Simulation summary

crystal, space group, system, method, remark, volume [Å³ per atom], observed
Hf3Zr4N7, C2/m, +2% biaxial strain in the (100) plane, PBE, -, 12, -
MoW2Si6, "C2/m, monoclinic", -0.5% (001) biaxial strain, MACE-MPA-0 (machine-learned potential), -, 13, -
Ca3GeS, "Imma, orthorhombic", -, r2SCAN, -, 28, -
Co2CuNb, "P4/mmm, tetragonal", -, SevenNet-0 (machine-learned potential), doubtful: it relaxed to a cell whose proportions differ from the given one's by over 8%, 12, -
ZnBi2PbO6, R3, -, PBE, -, 15, -
Ga2CoFe, "P2_1, monoclinic", -, SevenNet-l3i5 (machine-learned potential), -, 13, -
TiNb3O8, "C2/m, monoclinic", -4.5% (001) biaxial strain, MACE-MPA-0 (machine-learned potential), -, 11, -
Mo2Se3Te, "P3m1, trigonal", uniaxial [11-20] strain of -1.2%, PBE+D3(BJ), -, 21, -
Pb2HfTiO6, Fm-3m, +2% biaxial strain in the (001) plane, MACE-MPA-0 (machine-learned potential), -, 14, -
PtSnS4, "P-3m1, trigonal", -, PBE+D3(BJ), -, 20, -
Mg2SrSb2, "P-3m1, trigonal", -, PBE, -, 31, volume = 29.96 Å³/atom (diffraction)
WHfN2, "C2/m, monoclinic", -, PET-OMAD-S (machine-learned potential), -, 11, -
cristobalite-type BPO4, I-4, +1.5% biaxial strain in the (001) plane, r²SCAN+D3(BJ), -, 11, unstrained BPO4 (I-4): volume = 10.38 Å³/atom (diffraction)
demicheleite-(Cl) (BiSCl), "Pnma, orthorhombic", -, PBEsol+D3, -, 24, volume = 25.33 Å³/atom (diffraction)
Ba2ZrPbO6, P4/mmm, -, SevenNet-l3i5 (machine-learned potential), -, 16, -
Mo3WSe4Te4, "P-6m2, hexagonal", -, rev-vdW-DF2, -, 23, -
MnCoNi6, Pmm2, -1% uniaxial strain along [010], MACE-MPA-0 (machine-learned potential), -, 11, -
wurtzite GaAs, -, uniaxial [0001] strain of +1.2%, AM05, -, 23, unstrained GaAs (F-43m): volume = 22.59 Å³/atom (diffraction)
MgZnNBr, R3m, at 1.5 GPa, r²SCAN+rVV10, -, 15, -
ScBN2, R3m, -, PBE, -, 10, -
Ni, -, -, PBE, -, 11, volume = 10.94 Å³/atom (diffraction)
monoclinic WNiO4, -, -2% (100) biaxial strain, PBEsol, -, 10, unstrained WNiO4 (P2/c): volume = 10.65 Å³/atom (diffraction)
Ti3GeO8, "Cm, monoclinic", -3% (100) biaxial strain, GFN1-xTB (tight binding), -, 11, -
half-Heusler BiPtLa, "F-43m, cubic", -, PBE, -, 28, -
pyrite-type PdSe2, -, -, MACE-MPA-0 (machine-learned potential), -, 20, PdSe2 (Pbca): volume = 21.20 Å³/atom (diffraction)
FeNbSb half-Heusler, -, -, PBEsol, -, 17, -
PtPd2CoSi4, Pm, -, SevenNet-l3i5 (machine-learned potential), -, 14, -
MgHgZnTe3, P3m1, -3% biaxial strain in the (0001) plane, PBE, -, 32, -
AgErOS, "I-4m2, tetragonal", -, SevenNet-l3i5 (machine-learned potential), -, 18, -
anti-K2NiF4-type Bi2Ca4O, -, uniaxial [001] strain of -3%, PBE+D3(BJ), -, 26, -
hexagonal CdTe, "P6_3mc, hexagonal", -, LDA, -, 34, CdTe (F-43m): volume = 34.01 Å³/atom (diffraction)
Nb2VN3, Immm, -, r2SCAN, doubtful, 10, -